Computed values

Crystal; Symmetry; Case; Theory; Remark; Calculated band gap [eV]; expt.
LaYCu2Si2; P-3m1; -; HSE12s+SOC; -; 0.0; -
MgCd3HgO5; Cm; -; vdW-DF-C09; -; 0.0; -
LiTaCoAl (110) surface; F-43m; 16.6 Å slab; HSE06; -; 0.0; -
Ca2PN3 (001) surface; Cmce; 11.2 Å slab; HSE06; -; 3.5; -
Cu5In; P-62m; (10-10) surface, 4.0 Å film; HISS; -; 0.0; -
β-cobalt(II) pyrophosphate (110) surface; -; 5.0 Å slab; PBEsol; doubtful: two programs disagree under PBEsol; 0.1; -
MoSSe; Pnnm; sheet, 3 layers; HISS+SOC; -; 1.8; MoSSe (P3m1): band gap = 1.96 eV (film, 1 layer, 13 K, scanning tunnelling spectroscopy)
Mg4IrCu2; R-3m; (0001) surface, 21.1 Å film; HSE06; -; 0.0; -